Computed values

- ZnAl2O4 spinel (Fd-3m): DD-r2SCANH with spin-orbit coupling theoretical band gap 7.75 eV
- (1 0 5)-oriented tetragonal Rh2Si2Th surface (I4/mmm): r2SCAN surface energy 1.70 J/m²
- orthorhombic B2Ir2Th (Fddd): PBE density 13.92 g/cm³, cohesive energy 7.42 eV/atom, states at Fermi level 0.53 per eV per atom
- K3Au5In (Imma): r2SCAN+rVV10 volume 25.4 Å³ per atom [experimental value: volume 25.80 Å³/atom (293 K, diffraction)]
- bis(dimethylamino)germane at 130 °C: B3LYP-D3(BJ) saddle energy on oxide -0.05 eV, reaction energy on oxide -0.55 eV
- tetragonal CeCoFeGe2 (I-4m2): r2SCAN largest atomic moment 2.48 μB, magnetisation 0.00 T, size of the spin polarisation at Fermi level 0.0 %, lead of parallel spins over the best other order -5 meV per magnetic atom
- ilmenite-type O3SnZn: r2SCAN+rVV10 net moment 0.00 μB per atom
- monoclinic C4Ta3Zr (C2/m): r2SCAN density 12.29 g/cm³, energy above competing phases 2 meV/atom, cohesive energy 8.29 eV/atom, states at Fermi level 0.29 per eV per atom